formula, space group, case, experiment, theory, remark, result
YHf2Au7, No. 59, -, -, r2SCAN meta-GGA, -, density ρ 15.81 g cm⁻³; energy relative to competing phases 25 meV atom⁻¹; atomization energy per atom 4.72 eV/atom; electronic DOS g(E_F) 0.42 per eV per atom
Cs4Li3MgSbTe3, C2/m, -, -, G0W0@r2SCAN, -, theoretical G₀W₀ quasiparticle band gap 2.93 eV
(10-11)-oriented NaCdAs7O18 surface, No. 160, -, -, r2SCAN+rVV10, -, surface energy γ 0.97 J/m2
Hf12Ga4Sn5B12, P321, -, -, r2SCAN meta-GGA, -, density ρ 10.54 g cm⁻³; energy relative to competing phases 52 meV atom⁻¹; atomization energy per atom 6.14 eV/atom; electronic DOS g(E_F) 0.26 per eV per atom
Fe2As, No. 38, -, Fe2As (P4/nmm): volume 13.10 Å³/atom (diffraction), r2SCAN meta-GGA, -, mean atomic volume 13.3 A^3/atom
SiC, P-6m2, -, -, HSE06 hybrid DFT, -, magnetic moment per atom 0.00 μB per atom
HfGe8Si3Se24, P1, "(100) surface, slab: large", -, the study of adsorption in HSE06+D4 (starting from r2SCAN+rVV10's structures), -, HSE06-D4 adsorption energy of CO -0.80 eV
Cs2Pd6B3, No. 147, -, -, r2SCAN meta-GGA, -, density ρ 4.78 g cm⁻³; energy relative to competing phases 164 meV atom⁻¹; atomization energy per atom 4.11 eV/atom; electronic DOS g(E_F) 0.34 per eV per atom
Ba3V6O17(O2), No. 1, -, -, G0W0 with spin-orbit coupling, -, theoretical band gap 4.32 eV
Hf3CoIrCuInSb2, P3m1, -, -, r2SCAN meta-GGA, -, shear modulus 78 GPa; Young's modulus (Y) 197 GPa
GaSbO4, Pnc2, -, -, r2SCAN+rVV10, -, magnetic moment per atom 0.00 μB per atom
CuPSe2, No. 15, -, -, r2SCAN+rVV10, -, theoretical band gap 0.69 eV
MnGa3Nb12O35F, No. 1, -, -, r2SCAN meta-GGA, -, density ρ 5.27 g cm⁻³; energy relative to competing phases 81 meV atom⁻¹; atomization energy per atom 6.33 eV/atom
Ta2Co3Si2, No. 160, -, -, r2SCAN meta-GGA, -, density ρ 10.56 g cm⁻³; energy relative to competing phases 167 meV atom⁻¹; atomization energy per atom 6.05 eV/atom; electronic DOS g(E_F) 0.22 per eV per atom
Sr10Ca2Ga4Al10O32Te, No. 82, -, -, r2SCAN meta-GGA, -, B_0 93 GPa
Co4Si3P, R3, "(2-1-13) surface, no spin", -, r2SCAN meta-GGA, -, surface energy γ 1.52 J/m2
BaGe(BO3)2, No. 167, -, -, G0W0@r2SCAN, -, theoretical G₀W₀ quasiparticle band gap 7.42 eV
MnFe4Hg, No. 129, -, -, r2SCAN meta-GGA, -, ⟨γ⟩_Wulff 0.95 J/m2; surface area fraction of the dominant form on the equilibrium crystal shape 60 %; particle flatness (Wulff model) 3.05; elongation of the equilibrium crystal shape 1; Wadell sphericity of the Wulff polyhedron 0.74; formation energy of a 5-nanometer particle 0.198 eV/atom
(10-14)-oriented Al4SiCN4 surface, No. 160, -, -, r2SCAN meta-GGA, may be polar, surface energy γ 3.15 J/m2
BiCu6Mg4SbO12, No. 162, -, -, r2SCAN+rVV10, -, mean atomic volume 12.0 A^3/atom
Mg3NiO4, No. 8, "ion: O, by: vacancy, directions: 1", -, "r2SCAN+U (on a learned potential's structures, which DFT didn't relax again where its forces were small, with any size correction from that potential's own relaxations)", here with no correction for the supercell's size, activation energy for oxygen migration by the vacancy mechanism along the most favourable path 1.02 eV
(10-10)-oriented TiCuSn surface, No. 186, slab: large, -, RPBE, -, H adsorption energy (RPBE) -0.62 eV
ZnInAl4As5Te, No. 31, -, -, "HSE06 with spin-orbit coupling where it matters, averaged at 300 K, over all directions", -, ⟨m_h*⟩ (HSE06) 0.46 mₑ
(100)-oriented ScGeO surface, No. 129, -, -, r2SCAN meta-GGA, -, work function 3.78 eV